Calculated properties

Task: estimate the SCAN result for LaBaAlTiO6 (space group F-43m, #216).
Answer: cell volume per atom 11.8 Å³ per atom

Q: What does rev-vdW-DF2 give for Re4SeTe7 (space group P3m1, #156)?
A: The cell volume per atom is 25.3 Å³ per atom.

Q: What does PET-OMat-S (machine-learned potential) give for MnCd2ZnO4 (space group P3m1, #156)?
A: The cell volume per atom is 15.1 Å³ per atom.

Task: estimate the DFT (PBE) result for Hg2Cd4Se3Te3 (space group P3m1, #156).
Answer: cell volume per atom 33.7 Å³ per atom

Q: What does PBE+D3(BJ) give for SnSSe (space group C2/m, #12) (uniaxial [010] strain of +2%)?
A: The cell volume per atom is 24.3 Å³ per atom.

Q: What does r2SCAN meta-GGA give for Ba3Ti2O7 (space group Fmm2)?
A: The cell volume per atom is 14.4 Å³ per atom.

Task: estimate the DFT (PBE) result for Ta3S2 (space group Aem2, #39) ((100) biaxial strain, ε = -3%).
Answer: cell volume per atom 17.7 Å³ per atom
Experiment gives unstrained Ta3S2 (Aem2) a volume of 18.05 Å³/atom (diffraction).

Task: estimate the GFN1-xTB (tight binding) result for Sn3Ge4C (space group P3m1).
Answer: cell volume per atom 23.4 Å³ per atom